Computed values

When Li2NiSi (R-3m) is calculated with r2SCAN, from the optical spectrum, the plasma frequency of the Drude term is 5.27 eV.
We ran r2SCAN, from the optical spectrum on orthorhombic AlScB4 (Immm) and found that its plasma frequency of the Drude term is 5.48 eV.
We ran r2SCAN, from the optical spectrum on orthorhombic BiAu2P2 (Cmcm) and found that its plasma frequency of the Drude term is 5.02 eV.
We ran r2SCAN, from the optical spectrum on KIn2Sn2 (I4/mmm) and found that its plasma frequency of the Drude term is 5.60 eV.
We ran PBEsol, from the optical spectrum on tetragonal PdCa3Sr (P4/mmm) (wavelength: 633, thickness: 10) and found that its plasma frequency of the Drude term is 3.32 eV.
We ran r2SCAN, from the optical spectrum on orthorhombic MoBr2F2 (Cmmm) and found that its plasma frequency of the Drude term is 1.67 eV.
We ran r2SCAN+D4, from the optical spectrum on tetragonal Mo2Ti (I4/mmm) and found that its plasma frequency of the Drude term is 6.23 eV.
We ran PBEsol, from the optical spectrum on orthorhombic AlY2 (Pnma) (wavelength: 633, thickness: 10) and found that its plasma frequency of the Drude term is 2.29 eV.
When tetragonal Ti2HfScN4 (P4/mmm) is calculated with r2SCAN, from the optical spectrum, the plasma frequency of the Drude term is 6.87 eV.
We ran r2SCAN, from the optical spectrum on niobium indium carbide MAX phase and found that its plasma frequency of the Drude term is 4.24 eV.
We ran PBEsol, from the optical spectrum on orthorhombic PdCa2 (Pnma) (wavelength: 633, thickness: 10) and found that its plasma frequency of the Drude term is 2.92 eV.
When trigonal Ga3Na2N3 (P3m1) is calculated with r2SCAN, from the optical spectrum, the plasma frequency of the Drude term is 3.04 eV.
We ran r2SCAN, from the optical spectrum on tetragonal Al2BaGe2 (I4/mmm) and found that its plasma frequency of the Drude term is 2.08 eV.
When rock salt scandium monoantimonide is calculated with r2SCAN, from the optical spectrum, the plasma frequency of the Drude term is 2.64 eV.
When KNa2Li2Bi4 (I4/mmm) is calculated with r2SCAN+rVV10, from the optical spectrum, the plasma frequency of the Drude term is 6.85 eV.
We ran r2SCAN, from the optical spectrum on orthorhombic GaZnMg (Pnma) and found that its plasma frequency of the Drude term is 5.62 eV.
When cubic GaIrGe (F-43m) (wavelength: 800, thickness: 10) is calculated with PBEsol, from the optical spectrum, the plasma frequency of the Drude term is 6.78 eV.
We ran r2SCAN, from the optical spectrum on hexagonal TaSnS2 (P6_3/mmc) and found that its plasma frequency of the Drude term is 4.34 eV.
When rhombohedral Ti2InSi2N5 (R-3m) is calculated with r2SCAN+rVV10, from the optical spectrum, the plasma frequency of the Drude term is 5.35 eV.
When trigonal Mg7CaB2 (P3m1) (wavelength: 633, thickness: 10) is calculated with PBEsol, from the optical spectrum, the plasma frequency of the Drude term is 5.02 eV.
In experiments on NbSi2 (P6222), the plasma energy is 2.3 eV (Drude fit to optical constants). When C54 niobium disilicide is calculated with r2SCAN+rVV10, from the optical spectrum, the plasma frequency of the Drude term is 3.75 eV.
Experiment gives HfSi2 (Cmcm) a plasma energy of 1.5 eV (Drude parameters from optical data collated by Nava et al.). We ran r2SCAN, from the optical spectrum on C49 hafnium disilicide (Cmcm) and found that its plasma frequency of the Drude term is 3.96 eV.
We ran r2SCAN, from the optical spectrum on orthorhombic CuZrGe (Pnma) and found that its plasma frequency of the Drude term is 3.14 eV.
When monoclinic dititanium trioxide (Ti2O3) (C2/m) is calculated with r2SCAN+rVV10, from the optical spectrum, the plasma frequency of the Drude term is 3.28 eV.